Simulation summary

crystal & symmetry & case & expt. & method & cell volume per atom [Å3/atom] \\
\hline
Ti2CoCu & P4/mmm & +2% biaxial strain in the (100) plane & - & EAM (force field) & 14.6 \\
TiW4 & No. 12 & -0.75% [010] uniaxial strain & - & PET-OMat-S (machine-learned potential) & 16.1 \\
Y2Sc3N5 & C2/m & -1.6% uniaxial strain along [100] & - & PBEsol & 12.3 \\
hexagonal close-packed platinum & - & - & Pt (Fm-3m): volume = 15.09 Å³/atom (diffraction) & r²SCAN & 15.4 \\
chalcopyrite CuTlSe2 & - & biaxial ε∥ = -2.25%, (110) plane & unstrained CuTlSe2 (I-42d): volume = 24.81 Å³/atom (diffraction) & PBE+D3(BJ) & 25.1 \\
NbTi2Al6 & C222 & - & - & PBEsol & 16.5 \\
Al3CuS3Te2 & P-62m & - & - & LDA & 26.8 \\
LiAg7 & Fm-3m & -1.6% uniaxial strain along [110] & - & PET-OMAD-S (machine-learned potential) & 16.2 \\
Sr2TiZrO6 & No. 87 & - & - & PBEsol & 12.9 \\
Nb6AsP5 & No. 44 & +2.4% [010] uniaxial strain & - & PBEsol & 15.9 \\
CsHgBr3 & No. 38 & at 0.5 GPa & CsHgBr3 (P32) at ambient pressure: volume = 37.04 Å³/atom (296 K, diffraction) & PBE & 35.8 \\
Gd2Fe3Si6 & No. 65 & - & - & PBE+U & 16.1 \\
NbN (niobium mononitride) & No. 189 & - & NbN (Fm-3m): volume = 10.52 Å³/atom (diffraction) & PBE & 11.5 \\
BaSrSn2S6 & No. 44 & - & - & r²SCAN & 24.9 \\
SnGeTiSiO8 & No. 44 & - & - & PBEsol & 9.9 \\
Si2GeO6 & No. 21 & biaxial ε∥ = +2.4%, (100) plane & - & PBEsol & 15.2 \\